Calculated properties

compound	symmetry	case	functional	remark	result	measured
HfTi₃O	Pm3̄m	-	DFT-r2SCAN	-	enthalpy of formation -1.1 eV atom⁻¹	-
ordered Sr₂Zn₀.₅Cd₀.₅O₃	C2/m	P = 2 GPa	DFT-HSE06	-	computed minimum direct energy gap 2.184 eV	-
Ba2FeTaO6	Fm-3m	P4/mmm order with 100% unlike pairs	PBEsol+DMFT	not the ground state	largest screened d-shell local moment in the paramagnetic phase 4.715 Bohr magnetons; maximum equal-time d-shell moment 4.742 Bohr magnetons	-
Co₂B	I4/mcm	-	DFT-r2SCAN	-	total magnetic moment per atom 0.9 μB/atom	saturation moment per atom 0.507 μB (Al2Cu type, bulk magnetic measurements)
CsMnFeO6	P312	-	DFT-HSE06	-	total magnetic moment per atom 0.4 μB/atom	-
MnSi	Pm3̄m	-	revTPSS	-	V/N 11 Å³ per atom	MnSi (P213): volume 11.82 Å³/atom (diffraction)
NbZr₂CrN₄	I4̄m2	ferromagnetic (110) planes stacked antiferromagnetically	OFR2	-	computed band-gap energy 0.0 eV	-
MgAl10O16	R3m	-0.8% uniaxial strain along [1-100]	DFT-r2SCAN	-	V/N 9 Å³ per atom	-
Fe3C2	Cmcm	-	optPBE-vdW	doubtful: it includes the strain energy of another functional's geometry	enthalpy of formation 0.2 eV atom⁻¹	-
Sr2CrO3H	Immm	-	HSE12s	not the ground state	total magnetic moment per atom 0.4 μB/atom	-
wurtzite ZnO	P63mc	-	DFT-PBEsol	-	CBM effective mass 0.13 m₀	electron mass 0.27 m_e (mean value)
Bi₂Sr₅OS	P4/mmm	-	DFT-HSE06	-	computed band-gap energy 1.5 eV	-
Sc₂Y₆CN	P4/mmm	-	DFT-PBEsol	-	V/N 23 Å³ per atom	-
Ga₂InY₂As₅	I4mm	-	DFT-r2SCAN	-	V/N 22 Å³ per atom	-
Zn₆TeS₅	P31m	-	WC	-	mh* (harmonic average over directions) 0.384 m₀	-
Mg₅CaAs₄	P3̄m1	-	DFT-PBEsol	-	computed minimum direct energy gap 1.170 eV	-